Measurements on O3TiY (Pnma) find a band gap of 1.0 eV (perovskite, Mott insulator). HSE06+D3 predicts that perovskite O3TiY has a calculated E_g of 2.05 eV.

r²SCAN0 gives Sr2(VO)3(SeO3)5 in Pnma (on the r2SCAN+U structure) a calculated minimum direct band gap of 5.25 eV.

Measurements on Nb3Sn (Pm-3n) find a volume of 18.49 Å³/atom (diffraction). r²SCAN, at 300 K with vibrations predicts that A15 Nb3Sn in Pm-3n has a V/N of 18.8 Å3/atom.

Measurements on PbCu2O2 (C2/c) find a volume of 15.08 Å³/atom (diffraction). PBE0 gives PbCu2O2 in C2/c a V/N of 15.5 Å3/atom.

Experiment gives CaB6 (Pm-3m) a volume of 10.21 Å³/atom (diffraction). r²SCAN+D3 predicts that cubic calcium boride in Pm-3m, no. 221 has a V/N of 10.0 Å3/atom.

Experimentally, Cu2Rb2S4Ti (P42/mcm) has a = 5.605, c = 13.154 Å (153 K, X-ray diffraction). optB86b-vdW gives tetragonal Cu2Rb2S4Ti in P4_2/mcm, no. 132 an a of 5.569 Å and a unit-cell edge length c of 13.137 Å.

vdW-DF-cx gives AlB2-type magnesium diboride (remark: without LO-TO splitting) a top zone-centre optical mode of 679 cm-1.

r²SCAN+rVV10 predicts that monoclinic CeP2S7Tl2 in P2_1/c, no. 14 has a site-resolved spin magnetic moment of Ce of 0.99 Bohr magnetons.

When Al2O3 (R-3c) is measured, the band gap is 8.8 eV (α, 300 K). LAK predicts that α-Al2O3 in R-3c has a calculated E_g of 7.40 eV.

PBE0 gives scheelite-type europium(II) tungstate a site-resolved spin magnetic moment of Eu of 6.81 Bohr magnetons and a site-resolved spin magnetic moment of W of 0.01 Bohr magnetons.

In the lab, SbO2 (Pna21) shows a formation enthalpy of -214 kcal/mol for Sb2O4 (orthorhombic, 298 K). r²SCAN+rVV10, corrected for spin-orbit coupling gives cervantite (antimony(III,V) oxide) a ΔE_f of -1.55 eV/atom.

revPBE gives chalcopyrite CdSiAs2 in I-42d (remark: of the electrons alone, at long wavelengths) an index of refraction of 3.78 and a birefringence δ of 0.0724.

In experiments on ZnS (F-43m), a = 5.42 Å (β). r²SCAN-L gives zinc-blende ZnS in F-43m, no. 216 an a of 5.399 Å.

When BiMn2O5 (Pbam) is measured, the bulk modulus is 138 GPa (synchrotron powder XRD in diamond anvil cell). PBE, Reuss's bound, as under hydrostatic pressure gives mullite-type BiMn2O5 a B_0 of 127 GPa.

As measured, B3Cr5 (I4/mcm) has a formation enthalpy of -248.9 kJ/mol, or -0.3225 eV/atom (tetragonal, 298 K). rev-vdW-DF2 gives tetragonal B3Cr5 in I4/mcm, no. 140 a ΔE_f of -0.42 eV/atom.

In experiments on NiTiO3 (R-3), a = 5.03, c = 13.79 Å. GGA-PBE predicts that ilmenite NiTiO3 in R-3 has an a of 5.059 Å and a unit-cell edge length c of 13.842 Å.